formula, symmetry, case, method, remark, result, observed
VNbCN, #156, (0001) in-plane biaxial strain of +3%, DFT-r2SCAN, -, strain perpendicular to the (0001) plane -1.432 %, -
intermetallic Ru3Al4, #8, -, DFT-PBEsol, -, mean atomic volume 14.5 Å³ per atom, -
WReS2Se2, #6, "(001) plane strained biaxially by +4.5%, remaining dimensions unchanged", PBE+D3(BJ), "doubtful: the average over energy may be far from the value at the Fermi level itself, and can even change the other way", D(E) averaged from about 0.4 eV below to about 0.4 eV above EF 0.426 states/eV per atom, -
YHF2, #123, -, DFT-PBE, -, K0 58 GPa, -
Mn2AsBr, #156, -, DFT (LDA), doubtful: it relaxed to a cell whose proportions differ from the given one's by over 8%, net magnetic moment μ 0.10 μB/atom, -
Mg2SnGeO6, #146, (11-20) in-plane biaxial strain of +2%, DFT-PBE, -, total energy per atom referenced to zero strain 7.523 meV atom⁻¹; mean in-plane normal stress in the tension-positive convention 5.736 GPa, -
WC-type NbN, -, -, DFT-PBE, -, formation energy from the elements -1.14 eV per atom, NbN (hexagonal): formation enthalpy -56.8 kcal/mol
Ge2STe, #8, (001) in-plane biaxial strain of +2%, DFT-r2SCAN, doubtful, lattice parameter a 7.858 angstrom, -
rubidium manganese oxide Rb3Mn8O17, #8, -, DFT-r2SCAN, -, maximum spin magnetic moment on a single atom 3.110 μ_B, -
hafnium zirconium aluminum nitride HfZrAlN3, #156, -, DFT-r2SCAN, -, mass per unit volume 8.724 g/cm3; mean nearest-neighbour distance 2.146 angstrom; lattice parameter a 3.099 angstrom; c-axis length 7.750 angstrom; mean bond length between the Al site and its 6 nearest neighbours 2.109 angstrom, -
rutile TiO2, #136, (001) in-plane biaxial strain of -2%, GW (G₀W₀@PBE), -, calculated energy band gap 3.18 eV, "unstrained TiO2 (rutile, P42/mnm): band gap 3.0 eV (direct)"
Mo4GaSe8, F-43m, -, PW91, doubtful: it includes the strain energy of another functional's geometry, formation energy from the elements -0.59 eV per atom, -
europium palladium germanide EuPd2Ge, #62, -, PBE+U, -, maximum spin magnetic moment on a single atom 6.720 μ_B, -
iron nickel boride FeNiB2, #74, (001) in-plane biaxial strain of +3%, DFT-PBEsol, -, longest B–X distance (X = first-shell neighbor) 2.183 angstrom; strain perpendicular to the (001) plane -2.042 %, -
gallium arsenide GaAs, -, uniaxial [110] strain of +1.5%, MACE-MPA-0 (machine-learned potential), without LO-TO splitting, highest optical phonon frequency at Γ 246 1/cm, unstrained GaAs (F-43m): highest zone-centre phonon 267.5 cm⁻¹ (zone-centre TO phonon)
intermetallic HfZrIn6, #107, -, DFT-PBEsol, -, formation energy from the elements -0.22 eV per atom, -
vanadium tungsten oxide VWO4, #119, -, vdW-DF-C09, -, D(E) averaged from about 0.2 eV below to about 0.2 eV above EF 0.335 states/eV per atom, -
ScB3N4, #25, -, SevenNet-0 (machine-learned potential), doubtful: it includes the strain energy of another functional's geometry, formation energy from the elements -0.63 eV per atom, -
titanium tantalum silicide TiTa2Si6, #21, -, DFT-PBE, -, D(E) averaged from about 0.2 eV below to about 0.2 eV above EF 0.243 states/eV per atom, -
copper cobalt sulfide CuCo5S8, #216, (111) in-plane biaxial strain of +0.5%, DFT-PBEsol, -, lattice parameter a 9.247 angstrom; mass per unit volume 5.164 g/cm3; mean nearest-neighbour distance 2.172 angstrom; minimum first-shell coordination distance d_min of Cu 2.200 angstrom; longest Cu–X distance (X = first-shell neighbor) 2.203 angstrom; strain perpendicular to the (111) plane -0.548 %, -
scandium aluminum nitride Sc3AlN4, #6, (010) in-plane biaxial strain of -3%, DFT-PBE, -, mean atomic volume 12.5 Å³ per atom, -
Pb3STe2, I4/mmm, +2.4% uniaxial strain along [001], DFT-PBE, -, total energy per atom referenced to zero strain 5.463 meV atom⁻¹; longitudinal stress in uniaxial tension (+) or compression (−) 2.057 GPa, -
intermetallic Nb2WMo, #25, under an applied pressure of 12 GPa, DFT-PBE, -, D(E) averaged from about 0.2 eV below to about 0.2 eV above EF 0.570 states/eV per atom, -
indium antimonide In3Sb, #225, -, DFT-PBEsol, -, mass per unit volume 7.423 g/cm3; mean nearest-neighbour distance 3.236 angstrom; lattice parameter a 7.472 angstrom; mean bond length between the In site and its 8 nearest neighbours 3.236 angstrom, -